Calculated properties

Calculations on ScGa3N4 (P3m1) with r2SCAN yield a formation energy of -0.92 eV/atom.
Calculations on CaIn$_{2}$O$_{4}$ (R$\bar{3}$m) with r2SCAN yield a formation energy of -2.14 eV/atom.
Calculations on Cd$_{2}$PI (Pmc2$_{1}$) with HSE06+D3 yield a formation energy of -0.28 eV/atom.
Calculations on HfBeB (I4$_{1}$md) with r2SCAN yield a formation energy of -0.64 eV/atom.
Calculations on SiCH2Br2 (Cc) with r2SCAN+rVV10 yield a formation energy of -0.51 eV/atom.
With r2SCAN, we obtain for ThCoIn5 (P4/mmm) a formation energy of -0.25 eV/atom.
With r2SCAN, we obtain for Y$_{5}$Ge$_{3}$ (P6$_{3}$/mcm) a formation energy of -0.93 eV/atom. Measurements on it find a formation enthalpy of -719 kJ/mol, or -0.931 eV per atom (give or take 0.052, at 298 K).
With PBEsol, we obtain for Tc$_{2}$FeP$_{4}$ (C2/m) a formation energy of -0.64 eV/atom.
Calculations on Ca$_{2}$MgGa$_{2}$N$_{4}$ (Cm) with r2SCAN yield a formation energy of -0.81 eV/atom.
With r2SCAN, we obtain for ScTiReC$_{3}$ (P$\bar{6}$m2) a formation energy of -0.55 eV/atom.
Calculations on PtCuBe5 (P-6m2) with r2SCAN yield a formation energy of -0.24 eV/atom.
With r2SCAN, we obtain for Hf$_{3}$Mo$_{3}$Ge$_{2}$As (P$\bar{6}$) a formation energy of -0.58 eV/atom.
Calculations on ThRuAu (P4/nmm) with PBE yield a formation energy of -0.44 eV/atom.
Calculations on Si$_{12}$O$_{23}$ (P1) with r2SCAN yield a formation energy of -2.94 eV/atom.
Calculations on KIBr$_{2}$Cl$_{2}$ (I$\bar{4}$2m) with r2SCAN+rVV10 yield a formation energy of -0.88 eV/atom.
With r2SCAN, we obtain for Ba3SnN (Pm-3m) a formation energy of -0.68 eV/atom.
Calculations on GeSb (Fm$\bar{3}$m) with r2SCAN yield a formation energy of 0.20 eV/atom.
Calculations on LiPF$_{6}$ (R$\bar{3}$) with r2SCAN+rVV10 yield a formation energy of -2.96 eV/atom.
Calculations on PdAsS (P2$_{1}$3) with r2SCAN yield a formation energy of -0.41 eV/atom.
Calculations on Rb$_{4}$ZnSbCl$_{3}$ (P4/nmm) with HSE06 yield a formation energy of -1.52 eV/atom.
With r2SCAN, we obtain for LaNiH3 (Cmcm) a formation energy of -0.50 eV/atom.
Calculations on Cs$_{2}$BiReO$_{6}$ (P$\bar{1}$) with r2SCAN yield a formation energy of -1.79 eV/atom.
Calculations on Ni$_{3}$Pd$_{3}$Ge$_{2}$As (P$\bar{6}$2m) with LDA yield a formation energy of -0.46 eV/atom.
With r2SCAN, we obtain for CsCd2As4 (I4/mmm) a formation energy of -0.21 eV/atom.
Calculations on Li$_{2}$SiO$_{3}$ (Cmc2$_{1}$) with HSE06 yield a formation energy of -2.63 eV/atom. When it is measured, the formation enthalpy is -1648.1 kJ/mol (298 K).
Calculations on AuCa2N (Cmcm) with r2SCAN yield a formation energy of -0.93 eV/atom.
With HSE06, we obtain for Ca$_{3}$Ta$_{4}$O$_{12}$F$_{2}$ (R$\bar{3}$m) a formation energy of -3.25 eV/atom.
Calculations on FeGeSe$_{2}$ (Pmn2$_{1}$) with r2SCAN yield a formation energy of -0.27 eV/atom.
With r2SCAN, we obtain for URuB$_{4}$ (Cmmm) a formation energy of -0.58 eV/atom.
Calculations on Ba4Sb3 (I-43d) with r2SCAN+rVV10 yield a formation energy of -1.28 eV/atom.
With r2SCAN, we obtain for Ra$_{3}$Al$_{2}$Sn$_{2}$ (Immm) a formation energy of -0.52 eV/atom.
With r2SCAN+rVV10, we obtain for K$_{2}$RuONI$_{5}$ (Pnma) a formation energy of -0.84 eV/atom.